First-principles data

[BLYP] AuCoSi₂ (100) surface [Pmn2₁], 10.5 Å film: density of states within about 0.2 eV of the Fermi level = 0.519 states/eV per atom
[PBE+D3(BJ)] SnPtS4 [C2/m], sheet, 3 layers: ionization energy = 5.99 eV
[r²SCAN+rVV10] Ti3Pb [P63/mmc], Mg substituting for Pb, under +1.2% of biaxial strain in the (0001) plane, 16.7% Mg: density of states within about 0.4 eV of the Fermi level = 1.121 states/eV per atom
[PBE] AlGaN₂ (112̄0) surface [P3m1], 7.9 Å film: ionization energy = 5.67 eV
[PBEsol] SiWZr [Ima2]: bulk modulus = 200 GPa
[PBEsol] C54-titanium disilicide (010) surface, 10.3 Å film: density of states within about 0.2 eV of the Fermi level = 0.578 states/eV per atom
[r2SCAN] CN₂Ta₃ [Pmm2], neutral V_Ta defect (site 1 of 4), 24-atom cell, from the pure elements: defect formation energy = 5.72 eV
[HSE06@PBE] Mo₂S₅Se₃W₂ [Cm]: calculated smallest direct gap = 2.090 eV
[r²SCAN+D3(BJ)-ATM] cesium hexaiodostannate(IV) (Cs₂SnI₆) [Fm3̄m], (111) surface plane, 6.7 Å film: calculated band gap = 0.89 eV
[revPBE] zinc blende indium(III) antimonide (110) surface [F4̄3m], 7.0 Å film (remark: doubtful: it includes the strain energy of another functional's geometry): surface energy = 0.31 J/m2
[PBE+D4] BaCd₂P₂ (101̄1) surface [P3̄m1], 3.4 Å film: ionization energy = 3.79 eV
[rev-vdW-DF2] HfO2 [P42/nmc], (100) surface, 10.8 Å film: calculated smallest direct gap = 3.766 eV; vs lab value: bulk HfO2 (monoclinic, P21/c): smallest direct gap 5.61 eV (powder, 300 K, diffuse reflectance)
[LDA] PbTl, (112̄0) thin film, about 10 Å thick ({110} on the underlying cubic axes), with Sn for the outermost Pb: mean distance to the nearest neighbour = 3.220 Å, height between the outermost atoms = 8.342 Å, distance from a replaced site to the nearest atom of the rest of the film = 3.137 Å
[LDA] HfN₂Ti (112̄0) surface [P6̄m2], 6.0 Å film: density of states within about 0.2 eV of the Fermi level = 0.656 states/eV per atom
[PBEsol] α-quartz germanium oxide (0001) surface, 9.5 Å film: surface energy = 0.67 J/m2
[PET-MAD-S 1.6 (machine-learned potential)] AuCu3-type ScIn3 [Pm-3m], neutral Sc vacancy, 32-atom cell, Sc-rich: defect formation energy = 1.63 eV